Task: estimate the HSE06 result for CaZn3Se4 (P-43m).
Answer: computed band gap E_g 2.38 eV

Q: What does GW (G₀W₀@HSE06) give for Al₂SSe₂ (Imm2, no. 44)?
A: The computed band gap E_g is 3.84 eV.

Q: What does HSE06 give for In₂Ga₃N₄Sb (R3m, no. 160)?
A: The computed band gap E_g is 0.00 eV.

Q: What does WC give for ZrTaRu₂ (P4/mmm, no. 123)?
A: The computed band gap E_g is 0.00 eV.

Task: estimate the r²SCAN result for Cr3Al (Fm-3m) (remark: doubtful: the gap is so narrow that the bands may be crossed or inverted).
Answer: computed band gap E_g 0.14 eV

When CdS (phase not stated) is measured, the band gap is 2.4 eV (bulk macrocrystals).
Task: estimate the GW (G₀W₀@r²SCAN) result for CdS (R3m).
Answer: computed band gap E_g 2.07 eV

Q: What does HSE06 give for Cs₂Mg₂Si₂O₇ (P3̄1m, no. 162)?
A: The computed band gap E_g is 6.21 eV.

Q: What does HSE06 give for HfTa₂W₃ (P3̄m1, no. 164)?
A: The computed band gap E_g is 0.00 eV.

Q: What does HISS give for W₂IrPt (Cmmm, no. 65)?
A: The computed band gap E_g is 0.00 eV.

Q: What does HSE06 give for BaIr2Ru (R3m) (on the lattice of BaIr2Ni)?
A: The computed band gap E_g is 0.00 eV.

Task: estimate the LDA result for CaMg2Bi2 (P-3m1) (at 1 GPa).
Answer: computed band gap E_g 0.52 eV

Q: What does LDA+U give for Be₂Zn₃SSe₄ (R3m, no. 160)?
A: The computed band gap E_g is 2.26 eV.

Task: estimate the HISS result for BaAu₂InS₄ (I222, no. 23).
Answer: computed band gap E_g 0.00 eV

Task: estimate the LDA result for WCu (P6₃/mmc, no. 194).
Answer: computed band gap E_g 0.00 eV

In the lab, Zn0.75Mg0.25S (alloy, P63mc) shows a band gap of 3.95 eV (film, 300 K, optical transmission).
Q: What does HSE06 give for MgZn3S4 (P-43m)?
A: The computed band gap E_g is 3.60 eV.

Q: What does DD-RSH-CAM give for ordered Mg₀.₅Hg₀.₅Se (R3̄m, no. 166)?
A: The computed band gap E_g is 2.03 eV.

In experiments on Bi2O3 (phase not stated), the band gap is 2.8 eV (n-type electrode).
Q: What does GW (G₀W₀@r²SCAN) give for HP-bismuth(III) oxide (P31c, no. 159) (+0.8% (0001) biaxial strain)?
A: The computed band gap E_g is 2.46 eV.

Task: estimate the CAM-B3LYP result for In₅Sb₃Te₃ (Pmm2, no. 25).
Answer: computed band gap E_g 3.05 eV

Task: estimate the HSE06 result for Cs₄BaSr₃Bi₄ (I4̄2m, no. 121).
Answer: computed band gap E_g 1.18 eV

Task: estimate the B1WC result for InAl₄P₃As₂ (I4̄m2, no. 119).
Answer: computed band gap E_g 2.01 eV

Task: estimate the WC result for VTa₅Pt₂ (P4̄m2, no. 115).
Answer: computed band gap E_g 0.00 eV

Q: What does OFR2 give for BeZnSe₂ (P3m1, no. 156) (-1.5% axial strain in the [0001] direction)?
A: The computed band gap E_g is 2.60 eV.

Q: What does revTPSS give for In₄GaP₃Sb₂ (R3m, no. 160) (P = 4 GPa)?
A: The computed band gap E_g is 0.00 eV.

Q: What does LAK give for LiBaGaSb₂ (I4̄m2, no. 119)?
A: The computed band gap E_g is 0.20 eV.